Computed values

r2SCAN+rVV10 gives rhombohedral Ga2PSe (R3m) a computed least direct gap of 0.89 eV.

hybrid DFT (HSE06) predicts that AlBN2 (I-42d) has a computed least direct gap of 4.17 eV.

DFT (r2SCAN) predicts that orthorhombic In3Ag2AsS4 (Cmc21) has a computed least direct gap of 0.50 eV.

hybrid DFT (HSE06) predicts that rhombohedral GeSi2N4 (R-3) has a computed least direct gap of 5.43 eV and a computed band gap with spin-orbit coupling of 5.30 eV.

hybrid DFT (HSE06) predicts that cubic Nb4ZnSe8 (F-43m) has a computed least direct gap of 0.60 eV.

hybrid DFT (HSE06) predicts that monoclinic Si7As5 (P2/m) has a computed least direct gap of 1.75 eV.

r2SCAN+U gives triclinic V2TaTiO5N (P1) a computed least direct gap of 1.20 eV and a computed band gap with spin-orbit coupling of 1.06 eV.

hybrid DFT (HSE06) gives monoclinic Zn2HgSb3 (P21/c) a computed least direct gap of 0.78 eV.

hybrid DFT (HSE06) predicts that monoclinic AlGaF4 (Cc) has a computed least direct gap of 4.20 eV.

HSE06+D3 gives BaSnSeS2 (Pnma) a computed least direct gap of 1.69 eV, a computed band gap with spin-orbit coupling of 1.46 eV, a density of 5.46 g/cm³ and an energy above competing phases of 1 meV/atom.

HSE06+D3 gives WMoS4 (P-6m2) a computed least direct gap of 2.04 eV, a computed band gap with spin-orbit coupling of 1.27 eV, a density of 6.70 g/cm³ and an energy above competing phases of 9 meV/atom. As measured, Mo0.5W0.5S2 (alloy, 2H, P63/mmc) has a smallest direct gap of 1.94 eV (80 K, reflectance spectroscopy). As measured, WMoS4 (alloy, P63/mmc) has a band gap of 1.4 eV (photoluminescence at ambient conditions).

hybrid DFT (HSE06) predicts that monoclinic SnHgCs2Se2S2 (C2/c) has a computed least direct gap of 1.77 eV.

hybrid DFT (HSE06) predicts that tetragonal SnBeAg2S4 (I-4) has a computed least direct gap of 2.08 eV.

hybrid DFT (HSE06) predicts that rhombohedral Zn3TeO6 (R-3) has a computed least direct gap of 3.50 eV.

hybrid DFT (HSE06) predicts that orthorhombic SnSc2Te4 (Pnma) has a computed least direct gap of 1.33 eV, a computed band gap with spin-orbit coupling of 0.93 eV, a density of 5.61 g/cm³ and an energy above competing phases of 35 meV/atom.

DFT (r2SCAN) gives orthorhombic K2Ge2TaNbO10 (Pna21) a computed least direct gap of 4.23 eV.

hybrid DFT (HSE06) gives monoclinic TiZrO4 (C2/c) a computed least direct gap of 4.85 eV and a computed band gap with spin-orbit coupling of 4.74 eV. As measured, TiZrO4 (alloy, Pbcn) has a band gap of 3.65 eV (diffuse reflectance at room temperature).

B3LYP predicts that tetragonal Au2BaO4 (I41/a) has a computed least direct gap of 3.35 eV and a density of 8.86 g/cm³.

hybrid DFT (HSE06) gives monoclinic Os4Re4Ge13 (C2/c) a computed least direct gap of 1.03 eV.

hybrid DFT (HSE06) predicts that orthorhombic Ga6LiSi (Cmce) has a computed least direct gap of 1.29 eV.

hybrid DFT (HSE06) gives HfTa3O6 (R-3) a computed least direct gap of 2.20 eV.

hybrid DFT (HSE06) gives trigonal Rh2Co4O9 (P-3c1) a computed least direct gap of 2.82 eV and a computed band gap with spin-orbit coupling of 2.67 eV.

HSEsol predicts that thortveitite-type In2Ge2O7 (C2/m) has a computed least direct gap of 4.00 eV and a density of 5.80 g/cm³. In the lab, In2Ge2O7 (C2/m) shows a band gap of 4.43 eV.

DFT (r2SCAN) predicts that monoclinic Hf2KCs3O6 (P21/m) has a computed least direct gap of 4.49 eV.

r2SCAN+rVV10 gives trigonal Mo3HgSe6 (P-3m1) a computed least direct gap of 0.84 eV.

hybrid DFT (HSE06) predicts that rhombohedral Co2Ge3Te3 (R-3) has a computed least direct gap of 0.90 eV.

hybrid DFT (HSE06) gives Cd4SbP3 (P21) a computed least direct gap of 1.02 eV.

r2SCAN+D4 gives trigonal ZrCdTe2I2 (P-3m1) a computed least direct gap of 0.66 eV.

hybrid DFT (HSE06) predicts that Cs2BaPbV2O8 (P21) has a computed least direct gap of 5.28 eV and a computed band gap with spin-orbit coupling of 4.92 eV.

hybrid DFT (HSE06) gives tetragonal PbTl4Te3 (I4/mcm) a computed least direct gap of 0.37 eV. In the lab, it shows a band gap of 0.19 eV (tetragonal, single crystal, ellipsometry / UV-vis diffuse reflectance).

r2SCAN+rVV10 gives PbAl2P2Te2S8 (P1) a computed least direct gap of 1.36 eV.

hybrid DFT (HSE06) predicts that orthorhombic VCs2SbO6 (Pnma) has a computed least direct gap of 4.44 eV.